Calculated properties

Crystal & Space group & System & measured & Functional & Remark & Result \\
\hline
RbHgInF6 & P312 & keeping the RbHgScF6 lattice & - & LDA & - & calculated smallest direct gap 2.817 eV \\
Ga7P2As2Sb3 & I-4m2 & - & - & GW (G0W0@HSE06) & - & calculated smallest direct gap 1.178 eV \\
chalcostibite copper antimony disulfide & - & -0.5% strain applied along the [001] axis & unstrained CuSbS2 (Pnma): smallest direct gap 1.45 eV (powder, diffuse reflectance) & HSE06 & - & calculated smallest direct gap 1.595 eV \\
HfZr2SiO8 & I-42m & at 20 GPa & - & AM05 & - & calculated smallest direct gap 4.538 eV \\
MgZn2S3 & P3m1 & - & - & HSE06 & - & calculated smallest direct gap 3.513 eV \\
MgHg4Te5 & R3m & - & - & HSE06 & - & calculated smallest direct gap 0.291 eV \\
In4PAs2Sb & Pmm2 & - & - & HSE06 & - & calculated smallest direct gap 0.284 eV \\
LuBS3 & C2/m & - & - & r2SCAN & - & calculated smallest direct gap 2.129 eV \\
CdZn4Te5 & R3m & - & - & TPSSh & - & calculated smallest direct gap 1.715 eV \\
Rb2Cd2F4BrCl & I4mm & - & - & HSE06 & - & calculated smallest direct gap 4.531 eV \\
SiGeO4 & Pnc2 & - & - & HSE06 & - & calculated smallest direct gap 5.504 eV \\
YSeF & P63/mmc & - & - & PBEsol & - & calculated smallest direct gap 1.648 eV \\
CaSeO4 (calcium selenate) & I41/amd & - & - & GW (G0W0@HSE06) & - & calculated smallest direct gap 7.620 eV \\
PbLa2SnO6 & R3 & - & - & HSEsol+SOC & - & calculated smallest direct gap 3.744 eV; hole mass (harmonic mean over directions) 1.792 m_e \\
ZrTi2O6 & Cm & at 10 GPa & - & PBEsol & - & calculated smallest direct gap 3.018 eV \\
InGa2P3 & Cmc21 & - & - & revM06 & - & calculated smallest direct gap 3.396 eV \\
LuCuO2 & R-3m & - & - & DD-RSH-CAM & - & calculated smallest direct gap 5.154 eV \\
Ca2AuAs & Fm-3m & - & - & LDA & doubtful: the gap is so narrow that the bands may be crossed or inverted & calculated smallest direct gap 0.219 eV \\
CsMgZn3As3 & Pmm2 & on the lattice of CsCdZn3As3 & - & LDA & doubtful: the gap is so narrow that the bands may be crossed or inverted & calculated smallest direct gap 0.051 eV \\
half-Heusler yttrium platinum antimonide & - & - & band gap 0.16 eV (high-temperature resistivity) & r2SCAN & - & calculated smallest direct gap 0.444 eV \\
N3Cl & Cmc21 & at 2 GPa & - & HSE06+D3 & - & calculated smallest direct gap 3.697 eV \\
MgCd2ZnS4 & Pmm2 & - & - & HSE06 & - & calculated smallest direct gap 2.830 eV \\
NaBe4P3 & R-3m & - & - & r²SCANh & - & calculated smallest direct gap 2.912 eV \\
InAlPSb & P3m1 & - & - & PBEsol & doubtful: the gap is so narrow that the bands may be crossed or inverted & calculated smallest direct gap 0.068 eV \\
BaHfP2O8 & C2/m & -0.75% uniaxial strain along [001] & - & r2SCAN & - & calculated smallest direct gap 5.699 eV \\
Cu2CdSnSe3Te & Cm & -1% biaxial strain in the (010) plane & - & HSE06 & - & calculated smallest direct gap 0.716 eV; energy relative to the unstrained cell 1.840 meV/atom; mean in-plane stress, positive in tension -1.070 GPa \\
Ca4LaB3O10 & Cm & at 2.5 GPa & - & HSE06 & - & calculated smallest direct gap 6.191 eV \\
Sb2S2Se & R-3m & at 4.5 GPa & Sb2S2Se (alloy, Pnma): band gap 1.42 eV (film, optical transmission) & HSE06+D3(BJ) & - & calculated smallest direct gap 0.283 eV \\
SiF4 (silicon tetrafluoride) & I-43m & at 4 GPa & - & LDA (VWN) & - & calculated smallest direct gap 8.580 eV \\
SnGe2Si5 & P-42m & +2% axial strain along [001] at fixed cross-section & - & SG4 & doubtful: the gap is so narrow that the bands may be crossed or inverted & calculated smallest direct gap 0.057 eV \\
LiBr2 & P-1 & - & - & r²SCAN50 & - & calculated smallest direct gap 5.761 eV \\
Sc2GaN3 & C2/m & - & - & DD-r²SCANH & - & calculated smallest direct gap 2.232 eV \\